Simulation summary

Mn₂Fe₃Ge in P6₃/mmc, No. 194
functional: PBEsol
density of electronic states g(E) within roughly 0.4 eV on either side of the Fermi level: 1.002 states/eV per atom
spin polarization around the Fermi energy: 36.46 %
GH: 86.90 GPa
Young's modulus (Voigt–Reuss–Hill average): 224.9 GPa
C11: 310.1 GPa
C12: 99.70 GPa

Hf₄CoGa in P4/mcc, No. 124
functional: HSE06
density of electronic states g(E) within roughly 0.4 eV on either side of the Fermi level: 0.842 states/eV per atom

Mn₃Al₂B₂ in Cmmm, No. 65, alternating spin-up and spin-down (001) planes
functional: HSE06
density of electronic states g(E) within roughly 0.4 eV on either side of the Fermi level: 0.240 states/eV per atom
maximum local spin moment: 3.135 μB

Mn7Ga2O6 in C2/m
functional: PBEsol
density of electronic states g(E) within roughly 0.4 eV on either side of the Fermi level: 0.475 states/eV per atom
spin polarization around the Fermi energy: -24.25 %
maximum local spin moment: 3.143 μB

Ba₅YC₆ in C2/m, No. 12, -1.5% uniaxial deformation along [010]
functional: r2SCAN
density of electronic states g(E) within roughly 0.4 eV on either side of the Fermi level: 1.086 states/eV per atom

Zr₂Ti₂Ru₃N₇ in R3m, No. 160, (0001) biaxial strain, ε = -0.5%
functional: HSE06
density of electronic states g(E) within roughly 0.4 eV on either side of the Fermi level: 0.122 states/eV per atom
energy difference ΔE with respect to the unstrained lattice: 1.107 meV per atom
average of the two in-plane principal stresses (tension taken as positive): -3.326 GPa

MgPt2Ni in P4/mmm, spins alternating (001) planes
functional: PBEsol
density of electronic states g(E) within roughly 0.4 eV on either side of the Fermi level: 0.942 states/eV per atom
spin polarization around the Fermi energy: -13.13 %
total energy relative to the FM-initialised calculation: 0.00 meV per Ni atom

Ta₅Nb₃N₈ in Amm2, No. 38
functional: rVV10
density of electronic states g(E) within roughly 0.4 eV on either side of the Fermi level: 0.182 states/eV per atom

Pt₄Ni₃Sn in I4/mmm, No. 139, alternating spin-up and spin-down (100) planes
functional: PBEsol
density of electronic states g(E) within roughly 0.4 eV on either side of the Fermi level: 1.304 states/eV per atom
maximum local spin moment: 0.273 μB
total energy relative to the FM-initialised calculation: 12.39 meV per Ni atom

Cu₄Co₈Sn₃Si in R3̄m, No. 166, under an applied pressure of 2 GPa
functional: vdW-DF2
remark: doubtful: the average over energy may be far from the value at the Fermi level itself, and can even change the other way
density of electronic states g(E) within roughly 0.4 eV on either side of the Fermi level: 0.976 states/eV per atom

Zr₃As₄ in I4̄3d, No. 220, under uniaxial strain of -2.4% in the [001] direction, other dimensions fixed
functional: MS-PBEl
density of electronic states g(E) within roughly 0.4 eV on either side of the Fermi level: 0.246 states/eV per atom

Pb4Fe3O8Cl in P4/mmm, at 6 GPa
functional: PBEsol
density of electronic states g(E) within roughly 0.4 eV on either side of the Fermi level: 0.419 states/eV per atom
spin polarization around the Fermi energy: -67.09 %
maximum local spin moment: 3.293 μB
measured: Pb4Fe3O8Cl (P4/mmm): ordered moment 3.94 μB (for Fe, at 10 K, by neutron diffraction, on a powder)

CuSiP2 in Ima2
functional: r2SCAN
density of electronic states g(E) within roughly 0.4 eV on either side of the Fermi level: 0.291 states/eV per atom

Sc₉Al₃N₂ in P3̄m1, No. 164, under an applied pressure of 16 GPa
functional: revTPSS
remark: doubtful: the average over energy may be far from the value at the Fermi level itself, and can even change the other way
density of electronic states g(E) within roughly 0.4 eV on either side of the Fermi level: 0.682 states/eV per atom

Ta₆MoW₄Ru in Imm2, No. 44
functional: mBEEF
density of electronic states g(E) within roughly 0.4 eV on either side of the Fermi level: 0.542 states/eV per atom

Mg₃Pb₄S₇ in R3̄m, No. 166, under an applied pressure of 1.5 GPa
functional: PBEsol
density of electronic states g(E) within roughly 0.4 eV on either side of the Fermi level: 0.050 states/eV per atom

Ba3La6Fe2Co in P-31m
functional: r2SCAN
density of electronic states g(E) within roughly 0.4 eV on either side of the Fermi level: 1.160 states/eV per atom

Sc₃CoRh₂Pt₆ in C2/m, No. 12, (001) biaxial strain, ε = -3.6%
functional: r2SCAN
density of electronic states g(E) within roughly 0.4 eV on either side of the Fermi level: 0.620 states/eV per atom
spin polarization around the Fermi energy: -10.80 %
maximum local spin moment: 2.017 μB
average of the two in-plane principal stresses (tension taken as positive): -18.66 GPa

Li₅MnPt₆ in Immm, No. 71, spin polarization neglected
functional: r2SCAN
density of electronic states g(E) within roughly 0.4 eV on either side of the Fermi level: 0.653 states/eV per atom

NpNi₂ in R3̄m, No. 166
functional: SCAN+rVV10
density of electronic states g(E) within roughly 0.4 eV on either side of the Fermi level: 1.831 states/eV per atom
maximum local spin moment: 3.587 μB

Cu2CdSiS4 in Ama2
functional: r2SCAN
density of electronic states g(E) within roughly 0.4 eV on either side of the Fermi level: 0.213 states/eV per atom
energy per atom referenced to the I4̄2m atomic arrangement: 160.2 meV per atom

BaSrCdLaTe₄ in Imma, No. 74, Imma configuration, 100% heteroatomic pairs
functional: HSE06
density of electronic states g(E) within roughly 0.4 eV on either side of the Fermi level: 0.478 states/eV per atom

Ni2Cu4SnSb7 in Pm
functional: mBEEF
density of electronic states g(E) within roughly 0.4 eV on either side of the Fermi level: 0.415 states/eV per atom

In₃NAsSb in Cm, No. 8
functional: LDA
density of electronic states g(E) within roughly 0.4 eV on either side of the Fermi level: 0.202 states/eV per atom

Pb6Hg2TeSSe6 in I4mm
functional: PBEsol
density of electronic states g(E) within roughly 0.4 eV on either side of the Fermi level: 0.227 states/eV per atom

Mg₃CdHfO₆ in R3m, No. 160
functional: LDA
density of electronic states g(E) within roughly 0.4 eV on either side of the Fermi level: 0.283 states/eV per atom

Co₃Ni₅Al₄ in P3m1, No. 156
functional: PBEsol
density of electronic states g(E) within roughly 0.4 eV on either side of the Fermi level: 0.909 states/eV per atom
spin polarization around the Fermi energy: -34.87 %
maximum local spin moment: 1.475 μB

HfTiPt₃Ni₃ in Fmmm, No. 69, under an applied pressure of 6 GPa
functional: vdW-DF-cx
density of electronic states g(E) within roughly 0.4 eV on either side of the Fermi level: 0.494 states/eV per atom

MnAu₂Al in Pmmm, No. 47
functional: PBEsol
density of electronic states g(E) within roughly 0.4 eV on either side of the Fermi level: 0.484 states/eV per atom
GH: 29.66 GPa
Young's modulus (Voigt–Reuss–Hill average): 83.17 GPa
highest Γ-point phonon frequency of the simulation cell: 248.5 cm⁻¹
maximum local spin moment: 3.732 μB
isotropic Poisson ratio (VRH): 0.402

Pb₂Sn₃HgTe₆ in C2/m, No. 12, -1.6% uniaxial deformation along [010]
functional: r2SCAN
density of electronic states g(E) within roughly 0.4 eV on either side of the Fermi level: 0.287 states/eV per atom
uniaxial normal stress (compression negative): -0.771 GPa

RuAu₇ in I4/mmm, No. 139
functional: PBEsol
density of electronic states g(E) within roughly 0.4 eV on either side of the Fermi level: 0.785 states/eV per atom
GH: 17.69 GPa
Young's modulus (Voigt–Reuss–Hill average): 51.39 GPa
maximum local spin moment: 0.942 μB
isotropic Poisson ratio (VRH): 0.452
longitudinal wave speed cL in a polycrystal: 3.311 km s⁻¹

In3B3As4Sb2 in P3m1
functional: mTASK
density of electronic states g(E) within roughly 0.4 eV on either side of the Fermi level: 0.085 states/eV per atom